[DFT (LDA)] Y3Cd2Ag in P4/mmm: DOS within ~0.2 eV of E_F = 1.037 states/eV per atom
[DFT-r2SCAN] ordered Cs0.5Rb0.5Br in R-3m, at 3 GPa: atomic volume = 38.6 Å³/atom
[DFT-r2SCAN] GaAlSe3 in Cc: ΔH_f = -0.85 eV per atom
[DFT-HSE06] L12 TiPd3 in Pm-3m, +1.5% biaxial strain in the (111) plane (remark: without LO-TO splitting): highest-frequency Γ mode without LO–TO splitting = 216 cm⁻¹
[LAK] Si5Sn in P3m1: atomic volume = 22.9 Å³/atom
[DFT-r2SCAN] Cd3Mg2SeTe4 in I-4m2, at 4 GPa: (V − V_0)/V_0 = -7.902 %
[DFT-HSE06] Au3Zn in P-6m2: bulk modulus K = 133 GPa
[HISS] K2GaH5 in P4/mmm: calculated smallest direct gap = 2.889 eV, hole effective mass m_h* harmonically averaged over directions = 0.743 mₑ, shear modulus (VRH average) = 15.11 GPa, VRH Young's modulus = 36.74 GPa, elastic stiffness c11 = 44.16 GPa, elastic stiffness c12 = 1.40 GPa
[DFT-PBEsol] tetragonal InTe: ΔH_f = -0.25 eV per atom [observed: formation enthalpy -17.2 kcal/mol (298 K)]
[DFT-r2SCAN] BaBeSnO4 in Cm: CBM effective mass = 0.47 mₑ
[GFN1-xTB (tight binding)] cubic diamond (C), +3% biaxial strain in the (110) plane, other dimensions held: calculated energy gap = 5.28 eV [observed: unstrained C (diamond, Fd-3m): band gap 5.5 eV (298 K)]
[DFT-PBEsol] WPt3 in P4/mmm: atomic volume = 15.1 Å³/atom
[PET-MAD-S 1.6 (machine-learned potential)] Li2ThGeSe3S in Pm (remark: doubtful: the cell and its end members may not have kept one structure): ΔH_mix relative to Li2ThGeSe4 (P2/m) and Li2ThGeS4 (P2/m) = -5.496 meV atom⁻¹
[DFT (LDA)] YScCu2Ga2 in P-3m1: atomic volume = 16.8 Å³/atom
[DFT-r2SCAN] BaSrAg2PAs in Imm2: CBM effective mass = 0.05 mₑ
[DFT (LDA)] CaGe2Te3 in Immm: ΔH_f = -0.58 eV per atom
[DFT-r2SCAN] Ca2SnSe2S in Imm2: ΔH_f = -1.69 eV per atom
[DFT-PBEsol] ScTiAg in P4/nmm: elastic stiffness c33 = 135.2 GPa, elastic stiffness c44 = 57.69 GPa, direction-averaged Drude plasma frequency = 3.648 eV, unscreened plasma energy in the basal plane = 4.014 eV, Drude ħω_p (c-axis component) = 2.775 eV, directionally averaged resistivity–mean free path product = 12.40 10⁻¹⁶ Ω m²
[SG4] PbAl2S4 in I422: Debye temperature from elastic constants = 290.4 K
[DFT-PBEsol] CrB4 in Immm, +1.6% uniaxial strain along [100] (remark: without LO-TO splitting): highest-frequency Γ mode without LO–TO splitting = 955 cm⁻¹
[r²SCAN50] AuCrS2 in R-3m, -2% biaxial strain in the (10-10) plane: calculated energy gap = 4.47 eV
[DFT-r2SCAN] Cs2BaCd2O4 in C2/m (remark: doubtful): hole effective mass m_h* harmonically averaged over directions = 2.038 mₑ
[WC] PdAuAgIn in P42/mmc: ΔH_f = -0.28 eV per atom
[DFT (LDA)] cubic CaSiO3 perovskite (remark: without LO-TO splitting): highest-frequency Γ mode without LO–TO splitting = 768 cm⁻¹
[DFT-r2SCAN] TiNiAl2 in Cmcm, on the lattice of ScNiAl2: average nearest-neighbour interatomic distance = 2.477 angstrom, mean Ti-site bond distance (CN = 13) = 2.979 angstrom
[DFT-PBEsol] SrMgCdN2 in I4mm, on the lattice of SrMgZnN2: lowest optical phonon frequency at Γ (imaginary shown as negative) = -206.2 cm⁻¹
[rVV10] NiSe2 in P-3m1: atomic volume = 19.0 Å³/atom [observed: NiSe2 (Pa-3): volume 17.67 Å³/atom (diffraction)]
[WC] Ta2W4Nb in R-3m: DOS within ~0.2 eV of E_F = 0.548 states/eV per atom
[DFT-r2SCAN] MgRuPb2O6 in C2/m: net magnetic moment μ = 0.20 μB/atom
[DFT-HSE06] ZnSiN2 in I-42d, +2% biaxial strain in the (110) plane: calculated energy gap = 4.48 eV
[DFT-PBEsol] Zn2Mg2SeTe3 in R3m: Debye temperature from elastic constants = 208.6 K
[DFT-r2SCAN] Cu2Sb-type MnAlGe in P4/nmm: cell length a = 3.859 angstrom, lattice constant c = 5.978 angstrom, density = 5.767 g/cm^3, average nearest-neighbour interatomic distance = 2.521 angstrom, shortest Al–X distance (X in the first shell) = 2.501 angstrom, maximum distance from Al to its first-shell neighbors = 2.731 angstrom [observed: a = 3.914 Å, density 5.65 g/cm³ (tetragonal)]